formula & space group & case & theory & result & expt. \\
\hline
TaTiC2 & P4/mmm & 1 + 1 superlattice & DFT (PBEsol) & phonon-limited basal-plane resistivity at 300 K 13.86 micro-ohm cm; c-axis resistivity due to electron-phonon scattering at 300 K 13.11 micro-ohm cm; λ$_{ep}$ 0.476; electron MFP at 300 K 7.160 nm & - \\
SrZn5 & P6/mmm & on the lattice of SrAg5 & DFT (PBEsol) & phonon-limited basal-plane resistivity at 300 K 39.02 micro-ohm cm; c-axis resistivity due to electron-phonon scattering at 300 K 24.52 micro-ohm cm; λ$_{ep}$ 0.938; electron MFP at 300 K 4.360 nm & - \\
Zr$_2$CB & P-3m1 & in the Zr$_2$CN lattice & r2SCAN meta-GGA & phonon-limited basal-plane resistivity at 300 K 39.79 micro-ohm cm; c-axis resistivity due to electron-phonon scattering at 300 K 13.96 micro-ohm cm; λ$_{ep}$ 0.543; electron MFP at 300 K 5.022 nm & - \\
delta′-NbN & - & - & DFT (PBEsol) & phonon-limited basal-plane resistivity at 300 K 15.86 micro-ohm cm; c-axis resistivity due to electron-phonon scattering at 300 K 12.97 micro-ohm cm; λ$_{ep}$ 0.187; electron MFP at 300 K 15.46 nm & NbN (Fm-3m): electron–phonon coupling constant 0.906 (by McMillan's formula); NbN (cubic, Fm-3m): resistivity 58 μΩ cm; NbN (phase not stated): resistivity 60 μΩ cm (293 K) \\
Nb2C & P-3m1 & - & r2SCAN meta-GGA & phonon-limited basal-plane resistivity at 300 K 24.56 micro-ohm cm; c-axis resistivity due to electron-phonon scattering at 300 K 20.38 micro-ohm cm; λ$_{ep}$ 0.207; electron MFP at 300 K 12.99 nm & Nb2C (hcp, P63/mmc): resistivity 65 μΩ cm (298 K) \\
ZrCu & P4/nmm & - & DFT (PBEsol) & phonon-limited basal-plane resistivity at 300 K 15.63 micro-ohm cm; c-axis resistivity due to electron-phonon scattering at 300 K 19.87 micro-ohm cm; λ$_{ep}$ 0.377; electron MFP at 300 K 6.750 nm & ZrCu (amorphous): resistivity 178 μΩ cm (metallic glass) \\
β-LiAl & - & -1.5% [111] uniaxial strain & r2SCAN meta-GGA & phonon-limited basal-plane resistivity at 300 K 32.90 micro-ohm cm; c-axis resistivity due to electron-phonon scattering at 300 K 39.72 micro-ohm cm; λ$_{ep}$ 0.210; electron MFP at 300 K 17.06 nm & unstrained LiAl (Fd-3m): resistivity 27 μΩ cm (295 K); unstrained LiAl (NaTl type, Fd-3m): resistivity 10 μΩ cm (approximate value) \\
tetragonal SnP & - & - & r2SCAN meta-GGA & phonon-limited basal-plane resistivity at 300 K 6.099 micro-ohm cm; c-axis resistivity due to electron-phonon scattering at 300 K 47.48 micro-ohm cm; λ$_{ep}$ 0.372; electron MFP at 300 K 14.83 nm & - \\
HfRuPdSi$_2$ & I-4m2 & in the HfRuNiSi$_2$ lattice & DFT (PBEsol) & phonon-limited basal-plane resistivity at 300 K 18.95 micro-ohm cm; c-axis resistivity due to electron-phonon scattering at 300 K 9.666 micro-ohm cm; λ$_{ep}$ 0.349; electron MFP at 300 K 8.760 nm & - \\
Au & - & ε$_{biax}$ = +2% in the (001) plane, all other strains zero & DFT (PBEsol) & phonon-limited basal-plane resistivity at 300 K 3.105 micro-ohm cm; c-axis resistivity due to electron-phonon scattering at 300 K 3.075 micro-ohm cm; λ$_{ep}$ 0.205; electron MFP at 300 K 28.82 nm & unstrained Au (Fm-3m): electron–phonon coupling constant 0.13 (femtosecond pump-probe reflectivity); unstrained Au (fcc, Fm-3m): resistivity 2.3 μΩ cm (293 K), resistivity 2.2 μΩ cm (293 K) \\
TiP & P6$_3$/mmc & - & DFT (PBEsol) & phonon-limited basal-plane resistivity at 300 K 36.45 micro-ohm cm; c-axis resistivity due to electron-phonon scattering at 300 K 20.98 micro-ohm cm; electron MFP at 300 K 4.167 nm & - \\
WC-type MoC & - & at p = 5 GPa & r2SCAN meta-GGA & phonon-limited basal-plane resistivity at 300 K 7.370 micro-ohm cm; c-axis resistivity due to electron-phonon scattering at 300 K 9.437 micro-ohm cm; λ$_{ep}$ 0.178; electron MFP at 300 K 23.78 nm & MoC (hexagonal) at ambient pressure: resistivity 50 μΩ cm; MoC (phase not stated) at ambient pressure: electron–phonon coupling constant 0.67 \\